When Ba2SrHfTi2O9 (Cmmm) (-2% biaxial strain in the (001) plane) is calculated with DFT (PBE), the calculated direct band gap is 2.218 eV.

We ran GW (G₀W₀@PBE) on AlBN2 (P3m1, no. 156) (-1% axial strain in the [11-20] direction) and found that its calculated direct band gap is 6.578 eV.

When ordered Ga0.5Al0.5As0.5Sb0.5 (P3m1, no. 156) is calculated with RPBE, the calculated direct band gap is 0.301 eV.

When GaAlPBi (Pmm2, no. 25) is calculated with r2SCAN0, the calculated direct band gap is 0.958 eV.

We ran HSE06@PBE on SrBaHf2O6 (P4/mmm) and found that its calculated direct band gap is 5.718 eV.

We ran SCAN on K3GaO3 (C2/m, no. 12) and found that its calculated direct band gap is 3.294 eV.

We ran vdW-DF2 on Sn3Si3N8 (P-6) and found that its calculated direct band gap is 0.858 eV.

We ran GW (G₀W₀@PBEsol) on ordered Al0.5Sc0.25In0.25N (P2/m, no. 10) (under uniaxial strain of +2.4% in the [001] direction, other dimensions fixed) and found that its calculated direct band gap is 3.011 eV.

When ordered Mg0.5Zn0.5Se (Cm, no. 8) (+1.2% axial strain in the [001] direction) is calculated with HSE06@PBE, the calculated direct band gap is 2.796 eV.

When Cd2SSe (P3m1) (+0.5% uniaxial strain along [11-20]) is calculated with PBE0@PBE, the calculated direct band gap is 2.321 eV.

When SiGe2N4 (P21/m, no. 11) is calculated with HSE06 hybrid DFT, the calculated direct band gap is 4.577 eV.

When LaScTa2O8 (P2, no. 3) is calculated with TPSS, the calculated direct band gap is 4.170 eV.

When Ba2Zr6BCl17 (I4/m, no. 87) is calculated with PBE0@PBE, the calculated direct band gap is 2.464 eV.

When HfSSe (P-3m1, no. 164) (2 GPa) is calculated with B3PW91, the calculated direct band gap is 2.029 eV.

When InSc3O6 (Cm) (+3.6% biaxial strain in the (010) plane) is calculated with r2SCAN0, the calculated direct band gap is 5.958 eV.

We ran vdW-DF on ordered Mg0.5Cd0.5SnO3 (R3, no. 146) and found that its calculated direct band gap is 1.768 eV.

When a free-standing 2D crystal of Sn3S2Se4 (in-plane ε_xx = ε_yy = -0.8%) is calculated with DFT (PBEsol), the calculated direct band gap is 0.790 eV.

When R-Nb2O5 is calculated with DFT (PBEsol), the calculated direct band gap is 2.862 eV. In the lab, Nb2O5 (orthorhombic, Pbam) shows a band gap of 3.5 eV.

When ordered GeS0.5Se0.5 (Pmn21, no. 31) is calculated with GW (G₀W₀@PBE), the calculated direct band gap is 1.415 eV. Experiment gives GeS0.5Se0.5 (alloy, Pnma) a smallest direct gap of 1.38 eV (polarised absorption and photoreflectance).

We ran PBE0@PBE on Ga5AlP6 (Cm, no. 8) (+2% isotropic strain within the (001) plane) and found that its calculated direct band gap is 2.738 eV.

When zincblende AlN ((111) in-plane biaxial strain of +2.25%, no out-of-plane cell relaxation) is calculated with HSE06@PBE, the calculated direct band gap is 4.946 eV. In experiments on AlN (F-43m), the smallest direct gap is 5.93 eV (film, spectroscopic ellipsometry).

When Li2TaVO6 (R-3) is calculated with r2SCANh, the calculated direct band gap is 2.520 eV.

When Li2P3 (C2/m, no. 12) is calculated with HSE06@PBE, the calculated direct band gap is 1.472 eV.

We ran HSE06 hybrid DFT on willemite-II Si3N4 (I-43d) and found that its calculated direct band gap is 5.660 eV. Measurements on Si3N4 (c (cubic), Fd-3m) find a band gap of 4.8 eV.